Simulation summary

Within PBEsol, Co3Ni2Cu3Al8 [Pmm2] (at 10 GPa) is found to have a DOS within ~0.4 eV of E_F of 0.372 states/eV per atom, a spin polarisation of the electronic states near the Fermi level of 4.32 % and a largest local magnetic moment (spin contribution) of 0.346 Bohr magnetons. Within HSEsol, layered perovskite LiLaNb₂O₇ [No. 119] is found to have a calculated band-gap energy of 3.0 eV. PbCaNb₂O₆ [No. 123] was studied in PBEsol, where its volume equals 13 Å³/atom. Within r²SCAN, Mo₃Al [No. 71] (+1.5% shear strain between [010] and [001]) is found to have an average nearest-neighbor distance of 2.657 angstrom, a distance from aluminum to the closest atom in its first coordination shell of 2.717 angstrom and a largest Al–ligand distance in the first coordination shell of 3.177 angstrom. Within PBEsol, Ta₂CrN₃ [No. 189] (at 12 GPa) is found to have a volume of 10 Å³/atom. S [P3121] was studied in PBE+D3(BJ), where its calculated lowest direct band-gap energy E_dir equals 2.195 eV. Within PBE, a free-standing 2D crystal of TiMo₃S₆Se₂ (+2% biaxial strain in its plane) is found to have an E_strained − E_unstrained of 9.051 meV/atom and an average in-plane stress (tensile positive) of 2.417 N/m. InGaS₂ [No. 187] was studied in PBEsol, where its conduction-band effective mass equals 0.15 m₀. Within PBEsol, TaNbN2 [P-6m2] is found to have a unit-cell edge length a of 2.930 angstrom, a c lattice constant of 17.19 angstrom, a ρ of 11.77 g/cc and an average nearest-neighbor distance of 2.214 angstrom. Within MACE-MPA-0 (machine-learned potential), MgFeTi₄O₈ [No. 216] is found to have a volume of 11 Å³/atom. Within PBEsol, BaPb₃S₂Se₂ [No. 166] (on the lattice of SrPb3S2Se2) is found to have a calculated band-gap energy of 0.6 eV. ZnO (zinc oxide) [No. 216] (+3% biaxial strain in the (111) plane) was studied in LDA, where its conduction-band effective mass equals 0.11 m₀. In experiments on unstrained ZnO (P63mc), the electron mass is 0.28 m_e (density-of-states). Sc₂O₃ (scandium oxide) [No. 160] (+1% uniaxial strain along [1-100], other dimensions held) was studied in PBEsol, where its E_strained − E_unstrained equals 0.890 meV/atom and its σ_uniaxial (tensile > 0) equals 2.595 GPa. CoAs (cobalt arsenide) [No. 36] was studied in PBEsol, where its enthalpy of formation equals -0.3 eV/atom. As measured, CoAs (Pnma) has a formation enthalpy of -40.6 kJ/mol (298.15 K). Within PBE, NbTa₃P₄ [No. 6] is found to have a distance from niobium to the closest atom in its first coordination shell of 2.498 angstrom and a largest Nb–ligand distance in the first coordination shell of 2.695 angstrom. Within HSE06@PBE, Mg₆CdZnSe₈ [No. 65] is found to have a calculated lowest direct band-gap energy E_dir of 1.112 eV. cinnabar-type mercury selenide (+2.25% biaxial strain in the (0001) plane, other dimensions held) was studied in PET-MAD-S 1.6+D3(BJ) (machine-learned potential), where its lowest optical phonon frequency at Γ (imaginary shown as negative) equals 31.82 cm⁻¹. Within PBEsol, orthorhombic perovskite rubidium niobate is found to have a volume of 13 Å³/atom. Experimentally, it has a volume of 13.63 Å³/atom (300 K, diffraction). β-gallium selenide [No. 194] (+0.8% biaxial strain in the (0001) plane) was studied in PET-OMat-S+D3(BJ) (machine-learned potential), where its volume equals 25 Å³/atom. Experimentally, unstrained GaSe (P63/mmc) has a volume of 24.13 Å³/atom (diffraction). Within PBE, TiMo3 [Cmmm] is found to have a Hill-averaged Poisson ratio of 0.319, a polycrystalline longitudinal elastic wave velocity v_l of 6.136 km s⁻¹, a polycrystalline transverse sound velocity of 3.167 km s⁻¹ and a Debye temperature from elastic wave velocities of 419.9 K. A free-standing 2D crystal of Ga₂SeS (-1% biaxial strain in its plane) was studied in PBEsol (remark: without LO-TO splitting), where its highest Γ-point phonon frequency equals 354 cm⁻¹. SnSi3C4 [P-43m] was studied in GFN1-xTB (tight binding), where its calculated band-gap energy equals 2.1 eV. TaV3C4 [Pm-3m] was studied in r²SCAN (remark: without LO-TO splitting), where its highest Γ-point phonon frequency equals 747 cm⁻¹. Within r²SCAN, rock-salt titanium nitride [No. 225] is found to have a volume of 10 Å³/atom. In experiments on it, the volume is 9.49 Å³/atom (diffraction).